Calculated properties

[PBEsol] cobalt chromite spinel, -1.6% biaxial strain in the (001) plane: ρ_calc = 5.334 g/cc, average nearest-neighbor distance ⟨dNN⟩ = 1.956 Å, d_min(Co–first shell) = 1.948 Å, longest Co bond length in the first coordination shell = 1.948 Å, strain along the (001) plane normal = 1.901 %; vs observed: unstrained CoCr2O4 (Fd-3m): density 5.14 g/cm³ (298 K)
[PBE] orthorhombic GeHf₂O₈Zr [Amm2, no. 38]: ρ_calc = 7.996 g/cc, average nearest-neighbor distance ⟨dNN⟩ = 1.965 Å, length of lattice vector a = 3.621 Å, b-axis length = 6.900 Å, c lattice constant = 10.79 Å, mean Ge-site bond distance (CN = 8) = 2.196 Å
[PBEsol] monoclinic O₆Si₂Ti [C2, no. 5]: ρ_calc = 2.529 g/cc, average nearest-neighbor distance ⟨dNN⟩ = 1.642 Å, length of lattice vector a = 9.376 Å, b-axis length = 4.945 Å, c lattice constant = 5.667 Å, conventional unit-cell parameter β = 91.38 deg
[rVV10] hexagonal germanium selenide (GeSe) [P6₃/mmc, no. 194]: ρ_calc = 5.209 g/cc, average nearest-neighbor distance ⟨dNN⟩ = 2.895 Å, length of lattice vector a = 3.987 Å, c lattice constant = 7.020 Å, smallest separation between any germanium atom and another atom = 2.895 Å; vs observed: GeSe (orthorhombic, Pnma): density 5.52 g/cm³
[PBEsol] cubic CoTi [Pm3̄m, no. 221], -1.5% biaxial strain in the (001) plane (remark: not the ground state): ρ_calc = 7.057 g/cc, average nearest-neighbor distance ⟨dNN⟩ = 2.537 Å, d_min(Ti–first shell) = 2.537 Å, longest Ti bond length in the first coordination shell = 2.537 Å, strain along the (001) plane normal = 2.263 %
[r2SCAN] orthorhombic GeHfO₈Si₂ [Immm, no. 71]: ρ_calc = 6.438 g/cc, average nearest-neighbor distance ⟨dNN⟩ = 1.824 Å, length of lattice vector a = 5.755 Å, b-axis length = 6.150 Å, c lattice constant = 6.345 Å, mean Ge-site bond distance (CN = 6) = 1.918 Å
[PBEsol] anti-NiAs-type niobium nitride: ρ_calc = 8.516 g/cc, average nearest-neighbor distance ⟨dNN⟩ = 2.193 Å, length of lattice vector a = 2.958 Å, c lattice constant = 5.504 Å, smallest separation between any niobium atom and another atom = 2.193 Å; vs observed: a = 2.968, c = 5.549 Å (δ', anti-NiAs type, 298 K); NbN (cubic, Fm-3m): density 8.47 g/cm³ (298 K)
[PBE] KNbO3 [Pm-3m], -1.5% biaxial strain in the (110) plane: ρ_calc = 4.677 g/cc, average nearest-neighbor distance ⟨dNN⟩ = 2.157 Å, d_min(Nb–first shell) = 1.982 Å, longest Nb bond length in the first coordination shell = 2.008 Å, strain along the (110) plane normal = 0.994 %; vs observed: unstrained KNbO3 (cubic perovskite, Pm-3m): density 4.634 g/cm³ (calculated from crystal structure)
[r2SCAN+rVV10] rhombohedral ordered CdSe₀.₅Te₀.₅ [R3̄m, no. 166]: ρ_calc = 7.106 g/cc, average nearest-neighbor distance ⟨dNN⟩ = 2.900 Å, length of lattice vector a = 4.132 Å, c lattice constant = 20.46 Å, smallest separation between any cadmium atom and another atom = 2.867 Å
[PBEsol] YScTa2O8 [Cm]: ρ_calc = 6.689 g/cc, average nearest-neighbor distance ⟨dNN⟩ = 1.966 Å, length of lattice vector a = 15.34 Å, b-axis length = 3.797 Å, c lattice constant = 5.322 Å, conventional unit-cell parameter β = 92.23 deg
[PBE] hexagonal ordered In₀.₇₅Ga₀.₂₅N [P6₃mc, no. 186]: ρ_calc = 6.582 g/cc, average nearest-neighbor distance ⟨dNN⟩ = 2.047 Å, length of lattice vector a = 6.966 Å, c lattice constant = 5.645 Å, smallest separation between any gallium atom and another atom = 1.967 Å
[PBEsol] ZnSc2O4 [Fd-3m], -2% biaxial strain in the (001) plane: ρ_calc = 4.526 g/cc, average nearest-neighbor distance ⟨dNN⟩ = 2.021 Å, d_min(Sc–first shell) = 2.080 Å, longest Sc bond length in the first coordination shell = 2.106 Å, strain along the (001) plane normal = 2.005 %
[LDA] tetragonal O₄S₂SnSr₂Zr [I4/m, no. 87]: ρ_calc = 5.228 g/cc, average nearest-neighbor distance ⟨dNN⟩ = 2.303 Å, length of lattice vector a = 5.719 Å, c lattice constant = 9.970 Å, mean Sn-site bond distance (CN = 4) = 2.073 Å
[LDA] CaBaH4 [P-6m2]: ρ_calc = 3.739 g/cc, average nearest-neighbor distance ⟨dNN⟩ = 2.430 Å, length of lattice vector a = 4.084 Å, c lattice constant = 5.578 Å, mean Ba-site bond distance (CN = 3) = 2.358 Å
[PBE] zincblende indium phosphide [F4̄3m, no. 216]: ρ_calc = 4.587 g/cc, average nearest-neighbor distance ⟨dNN⟩ = 2.578 Å, length of lattice vector a = 5.954 Å, mean In-site bond distance (CN = 4) = 2.578 Å; vs observed: density 4.79 g/cm³ (theoretical density), a = 5.868 Å (zincblende, 77 K)
[PBEsol] zincblende zinc sulfide [F4̄3m, no. 216], -1% biaxial strain in the (001) plane: ρ_calc = 4.249 g/cc, average nearest-neighbor distance ⟨dNN⟩ = 2.313 Å, d_min(Zn–first shell) = 2.313 Å, longest Zn bond length in the first coordination shell = 2.313 Å, strain along the (001) plane normal = 1.208 %; vs observed: unstrained ZnS (cubic (-43m), F-43m): density 4.087 g/cm³ (single crystal)
[PBE] orthorhombic Cd₃Mg₃O₈Sn₂ [Pmm2, no. 25]: ρ_calc = 6.115 g/cc, average nearest-neighbor distance ⟨dNN⟩ = 2.186 Å, length of lattice vector a = 3.304 Å, b-axis length = 9.230 Å, c lattice constant = 6.907 Å, mean Sn-site bond distance (CN = 6) = 2.409 Å
[r2SCAN] tetragonal ordered W₀.₅Mo₁.₅N [P4̄m2, no. 115], P-4m2 order with 33% unlike pairs: ρ_calc = 11.51 g/cc, average nearest-neighbor distance ⟨dNN⟩ = 2.097 Å, length of lattice vector a = 4.276 Å, c lattice constant = 7.888 Å
[PBEsol] MnFePd3Ni3 [P-4m2]: ρ_calc = 10.04 g/cc, average nearest-neighbor distance ⟨dNN⟩ = 2.582 Å, length of lattice vector a = 3.675 Å, c lattice constant = 7.423 Å, mean Pd-site bond distance (CN = 12) = 2.615 Å
[PBEsol] NbC [F-43m]: ρ_calc = 6.306 g/cc, average nearest-neighbor distance ⟨dNN⟩ = 2.078 Å, length of lattice vector a = 4.799 Å, mean Nb-site bond distance (CN = 4) = 2.078 Å; vs observed: NbC (face-centred cubic, Fm-3m): density 7.82 g/cm³
[r2SCAN] In3Al3N5P [P3m1]: ρ_calc = 5.049 g/cc, average nearest-neighbor distance ⟨dNN⟩ = 2.003 Å, length of lattice vector a = 3.439 Å, c lattice constant = 16.90 Å, d_avg (In site to first-shell neighbours) = 2.141 Å
[PBE] corundum-type titanium(III) oxide: ρ_calc = 4.535 g/cc, average nearest-neighbor distance ⟨dNN⟩ = 2.021 Å, length of lattice vector a = 5.101 Å, c lattice constant = 14.01 Å, mean Ti-site bond distance (CN = 6) = 2.050 Å; vs observed: density 4.6 g/cm³ (trigonal), a = 5.149, c = 13.642 Å (diffraction)
[PBE] marcasite-type RuP2 [Pnnm]: ρ_calc = 6.139 g/cc, average nearest-neighbor distance ⟨dNN⟩ = 2.286 Å, length of lattice vector a = 5.140 Å, b-axis length = 5.920 Å, c lattice constant = 2.899 Å, mean P-site bond distance (CN = 4) = 2.344 Å; vs observed: density 6.26 g/cm³ (loellingite, 298 K), a = 5.117, b = 5.891, c = 2.871 Å (diffraction, on the paper's own axes)
[PBE] cubic zinc telluride (ZnTe) [F4̄3m, no. 216], +1.2% biaxial strain in the (001) plane: ρ_calc = 5.371 g/cc, average nearest-neighbor distance ⟨dNN⟩ = 2.686 Å, d_min(Zn–first shell) = 2.686 Å, longest Zn bond length in the first coordination shell = 2.686 Å, strain along the (001) plane normal = -1.290 %; vs observed: unstrained ZnTe (zincblende, F-43m): density 5.6 g/cm³ (300 K)